Crystal	Space group	Case	Theory	Remark	Result	experiment
ScWO4	Cmmm	-	PBEsol	-	mean density of states in a window of roughly ±0.2 eV centred on EF 0.342 states/eV per atom; VRH shear modulus G 88.27 GPa; VRH-averaged elastic modulus E 232.8 GPa; Poisson's ratio νH in the Hill approximation 0.319; longitudinal wave velocity of the polycrystalline aggregate 6.858 km/s; polycrystalline transverse sound velocity 3.539 km/s	-
NaSe(11-20) surface	No. 194	film thickness 9.3 Å	PET-OMAD-S (machine-learned potential)	-	γ_surf 0.37 J/m²	-
MnFe7(100) surface	No. 139	film thickness 7.9 Å	HSE06	-	mean density of states in a window of roughly ±0.2 eV centred on EF 0.402 states/eV per atom; spin polarization near the Fermi level -65.05 %; maximum local spin moment 3.864 μB	-
Au13In3	No. 187	Cd dopant on an In site (Cd_In) (site 1 of 2), 1/6 substitution	PBEsol	doubtful	substitution energy -0.01 eV	-
Pt6PdSn	No. 123	-	r2SCAN	-	a-axis length 3.989 angstrom; unit-cell edge length c 7.896 angstrom	-
Ba2P	No. 64	S dopant on a P site (S_P), 1/8 substitution	HSE06	-	substitution energy -1.55 eV	-
Pd3Te8	No. 148	neutral Pd antisite on the Te site (Pd_Te) (4-fold site), 33-atom supercell, Pd-rich conditions	PET-OMAD-S (machine-learned potential)	-	E_form 0.26 eV	-
CoNi2Ga3(101) surface	No. 123	film thickness 10.7 Å	SevenNet-0 (machine-learned potential)	-	γ_surf 1.40 J/m²	-
Y2Pd2In	P4/mbm	-	r2SCAN	-	a-axis length 7.743 angstrom; unit-cell edge length c 3.665 angstrom	-
Sn2Ge2Se3Te	No. 6	I dopant on a Te site (I_Te) (3-fold site), 1/4 substitution	r²SCAN+rVV10	-	a-axis length 9.320 angstrom; lattice parameter b 4.003 angstrom; unit-cell edge length c 11.41 angstrom; average distance from the impurity site to the 3 nearest atoms 3.088 angstrom; relative change in volume per atom -0.320 %	-
Cd6S4SeTe	No. 156	neutral vacancy on the Cd sublattice (V_Cd) (site 4 of 6), 36-atom supercell, referenced to the pure elements	SevenNet-l3i5+D3(BJ) (machine-learned potential)	-	E_form 2.63 eV	-
IrRh2In4(10-11) surface	No. 166	film thickness 11.5 Å	r2SCAN	-	γ_surf 1.36 J/m²	-
Pb2Sn2S3Te	P-1	neutral S-on-Pb antisite, 32-atom cell, from the pure elements	HSE06	doubtful: it includes the strain energy of another functional's geometry	E_form 1.74 eV	-
ScSe2	-	Ti dopant on a Sc site (Ti_Sc) in a sheet, 1/12 substitution	PBEsol	-	electron affinity χ 5.01 eV	-
ordered Sc0.2Al0.8N	No. 119	neutral vacancy on the Sc sublattice (V_Sc), supercell of 50 atoms	PBEsol	-	total magnetization of the cell 3 μB; maximum local spin moment 0.476 μB	-
Sc2SbBi	Pbcm	-	rev-vdW-DF2	doubtful: it includes the strain energy of another functional's geometry	formation enthalpy -0.85 eV per atom	-
SrSbO2Cl	No. 63	-	PBEsol	-	calculated direct band gap 3.168 eV	-
FePt2	-	film, in (10-10) orientation,, roughly 15 Å in thickness, outermost Fe sites occupied by Os	PBEsol	-	magnetic moment 0.95 μB/atom	-
Fe2PtB2	No. 127	-	WC	doubtful: it includes the strain energy of another functional's geometry	formation enthalpy -0.19 eV per atom	-
Hf5Te4	No. 87	I dopant on a Te site (I_Te), 1/12 substitution	r2SCAN	-	substitution energy 1.06 eV	-
Ta5Ti3C8	No. 12	neutral vacancy on the C sublattice (V_C) (site 3 of 3), 32-atom supercell, referenced to the pure elements	MACE-MPA-0 (machine-learned potential)	-	E_form 0.71 eV	-
Zr10ZnCdPb6	No. 162	-	r2SCAN	-	formation enthalpy -0.40 eV per atom	-
CuTiGe	No. 139	-	PBEsol	-	V/N 14.2 Å³/atom	-
beta-InSe	P63/mmc	-	HSE06@PBE	-	calculated direct band gap 1.069 eV	band gap = 1.34 eV (as the energy of the lowest free exciton, at 17 K, by optical absorption, on a single crystal)
chalcopyrite CuBSe2	I-42d	(110) surface, 7.4 Å film	HSE06	-	⟨dNN⟩ 2.103 angstrom; film thickness measured between the outermost atomic centers 6.739 angstrom; separation of the closest pair of atoms 1.920 angstrom	-
Sr4Au2N	No. 139	neutral Au antisite on the Sr site (Au_Sr) (14-fold site), supercell of 35 atoms	HSE06	-	mean density of states in a window of roughly ±0.4 eV centred on EF 0.393 states/eV per atom	-
LaPtRhGe2	P4/nmm	(100) surface, 8.5 Å film	LDA	doubtful: it includes the strain energy of another functional's geometry	γ_surf 1.52 J/m²	-
BiSb2GaTe6	No. 8	neutral vacancy on the Sb sublattice (V_Sb) (site 2 of 2), supercell of 30 atoms	HSE06	-	mean density of states in a window of roughly ±0.4 eV centred on EF 0.336 states/eV per atom	-
YCoGe2	Cmcm	(001) surface, 4.1 Å film	PBEsol	-	work function 4.14 eV	-
Ge2Si10H3	-	nanosheet	r2SCAN	-	electron affinity χ 3.71 eV	-
ScRuNiSi2(100) surface	No. 119	film thickness 9.6 Å	PBEsol	-	γ_surf 2.32 J/m²	-
Zn2SiO4(100) surface	No. 121	film thickness 7.1 Å	PBEsol	-	calculated energy gap 2.61 eV	bulk Zn2SiO4 (willemite, R-3): band gap = 5.4 eV